DFT results

When AgSrSeCl in P4/nmm, no. 129 is calculated with PET-OMAD-S (machine-learned potential), the atomic volume is 23.1 Å^3/atom. We ran r2SCAN+rVV10 on GaRh2Mn in Fm-3m, no. 225 (-1.5% strain applied along the [001] axis) and found that its atomic volume is 13.4 Å^3/atom. When Ti3Fe3Ir3InGa2 in Imm2 is calculated with vdW-DF-C09, the atomic volume is 13.7 Å^3/atom. When In2B3P2Sb3 in Imm2 is calculated with PBEsol, the atomic volume is 20.9 Å^3/atom. We ran HSE06 on Cd2ZnTe3 in P3m1 (+1% biaxial strain in the (0001) plane) and found that its atomic volume is 33.6 Å^3/atom. We ran BEEF-vdW on VZr2Se3S3 in P1 and found that its atomic volume is 24.5 Å^3/atom. When NaLa2TaS4O2 in P1 is calculated with BLYP, the atomic volume is 23.0 Å^3/atom. When Cs3Ga3Sb2AsH3 in R3 is calculated with MS1, the atomic volume is 27.6 Å^3/atom. When AlZnBS4 in I-4, no. 82 is calculated with LDA+U, the atomic volume is 17.6 Å^3/atom. We ran HSEsol on Zr3In2Si in P4/mmm and found that its atomic volume is 19.9 Å^3/atom. When As2Te3 in Pnma is calculated with rVV10, the atomic volume is 31.7 Å^3/atom. Experiment gives As2Te3 (C2/m) a volume of 28.47 Å³/atom (diffraction). When W2B in I4/mcm, no. 140 is calculated with HSE06, the atomic volume is 12.2 Å^3/atom. Measurements on it find a volume of 12.26 Å³/atom (diffraction).